Computed values

formula & space group & method & result & observed \\
\hline
low-temperature tetragonal La$_2$NiO$_4$ & - & r2SCAN+U & total magnetic moment per atom 0.0 μB per atom & - \\
CuCdAlS$_3$(100) surface & C222$_1$ & r²SCAN & surface energy σ 0.5 J/m² & - \\
La5NiAu2 & Pbam & r2SCAN+rVV10 & ρ 8.27 g/cm³; signed distance to the hull of all other phases (positive above) 19 meV per atom; cohesive energy E$_c$ 4.71 eV/atom; DOS(E$_F$) 1.15 per eV per atom & - \\
beta-K2SO4-type Rb$_2$MoO$_4$ & - & HSE & cell volume per atom 22 Å³ per atom & Rb2MoO4 (C2/m): volume 20.24 Å³/atom (diffraction) \\